Computed values

| Compound | Space group | System | Functional | Remark | Result | observed |
|---|---|---|---|---|---|---|
| MgCd4SeTe4 | Imm2 | - | PBEsol | doubtful | orientationally averaged electronic relative permittivity ε_r,∞ 8.047; zero-frequency electronic refractive index (directional average) 2.837 | - |
| SrSnO3 | R-3c | - | r2SCAN | - | orientationally averaged electronic relative permittivity ε_r,∞ 3.964; zero-frequency electronic refractive index (directional average) 1.991; Δn (n_e − n_o) -0.024 | - |
| TiSiO4 | Cmmm | - | PBEsol | doubtful | orientationally averaged electronic relative permittivity ε_r,∞ 5.713; orientation-averaged phonon thermal conductivity at 300 K 24.06 W m⁻¹ K⁻¹; isotropic average of the lattice thermal conductivity tensor at 300 K in the absence of isotopic disorder 24.25 W m⁻¹ K⁻¹; zero-frequency electronic refractive index (directional average) 2.390 | - |
| Sb2O3 | Pccn | - | r²SCAN+D3(BJ) | - | orientationally averaged electronic relative permittivity ε_r,∞ 4.777; zero-frequency electronic refractive index (directional average) 2.186 | refractive index = 2.35 (valentinite, at 589 nm, anisotropic crystal) |
| CsLiTeBrCl5 | P1 | - | r2SCAN | - | orientationally averaged electronic relative permittivity ε_r,∞ 2.974; zero-frequency electronic refractive index (directional average) 1.724 | - |
| HfThF8 | I-4m2 | - | EV93 | - | orientationally averaged electronic relative permittivity ε_r,∞ 2.480; zero-frequency electronic refractive index (directional average) 1.575; Δn (n_e − n_o) -0.099 | - |
| Sr3PbTe4 | Pmmm | - | r2SCAN | - | orientationally averaged electronic relative permittivity ε_r,∞ 7.378; zero-frequency electronic refractive index (directional average) 2.716 | - |
| orthorhombic LaTaO4 | - | - | r²SCAN+D3(BJ) | - | orientationally averaged electronic relative permittivity ε_r,∞ 4.692; zero-frequency electronic refractive index (directional average) 2.166 | LaTaO4 (monoclinic P21/c): electronic permittivity = 4.63 (ceramic, 300 K, infrared reflectivity fit) |
| beta-Al2TiO5 | Cmcm | - | PBEsol | - | orientationally averaged electronic relative permittivity ε_r,∞ 4.162; zero-frequency electronic refractive index (directional average) 2.040 | refractive index = 1.98 (orthorhombic, at 589 nm, least principal value) |
| Na2LiS3 | Cm | - | r²SCAN+D3(BJ)-ATM | - | orientationally averaged electronic relative permittivity ε_r,∞ 3.792; zero-frequency electronic refractive index (directional average) 1.947 | - |
| Zn4Se3SF4 | P1 | - | r²SCAN+D3(BJ) | - | orientationally averaged electronic relative permittivity ε_r,∞ 3.724; zero-frequency electronic refractive index (directional average) 1.930 | - |
| Ti2Rh2AsP | P-4m2 | - | HLE16 | doubtful | orientationally averaged electronic relative permittivity ε_r,∞ 20.31; zero-frequency electronic refractive index (directional average) 4.506 | - |
| In2AlGaSe4 | P1 | - | r2SCAN | - | orientationally averaged electronic relative permittivity ε_r,∞ 8.420; zero-frequency electronic refractive index (directional average) 2.902 | - |
| CdSnSiO5 | C2/c | -0.8% uniaxial strain along [001] | PBEsol | - | orientationally averaged electronic relative permittivity ε_r,∞ 3.843; zero-frequency electronic refractive index (directional average) 1.960 | - |
| InSnBr3 | C2/m | - | PBEsol | doubtful | orientationally averaged electronic relative permittivity ε_r,∞ 6.354; zero-frequency electronic refractive index (directional average) 2.521 | - |
| MgCaZn3Te5 | Imm2 | - | SG4 | - | orientationally averaged electronic relative permittivity ε_r,∞ 7.331; zero-frequency electronic refractive index (directional average) 2.708 | - |